DFT results

cubic YFeNi4O8 (F-43m, cubic) / PBE / net magnetization: 0.07 μB per atom
tetragonal SRO (I4/mcm, tetragonal), +1.6% biaxial strain parallel to (001) / PBE+rVV10L / net magnetization: 0.34 μB per atom [lab value: unstrained SrRuO3 (orthorhombic perovskite, Pnma): saturation moment per atom 0.32 μB (single crystal, magnetization)]
MoReTe4 (P-6m2) / LAK / net magnetization: 0.17 μB per atom
cubic cobalt (Fm-3m, cubic) / r2SCAN+rVV10 / net magnetization: 1.80 μB per atom [lab value: saturation moment per atom 1.74 μB (fcc, saturation magnetization)]